Calculated properties

Q: What does rVV10 give for Al4S4SeTe (space group Cm) (ε_biax = -4.5% in the (100) plane)?
A: The volume is 22.4 Å^3/atom.

As measured, unstrained ZnV2O6 (C2/m) has a smallest direct gap of 2.6 eV (powder, diffuse reflectance).
Q: What does DFT-LDA give for ZnV2O6 (zinc metavanadate) (space group C2) (sheared by +5.4% between the [010] and [001] axes)?
A: The calculated direct gap Eg,dir is 2.521 eV.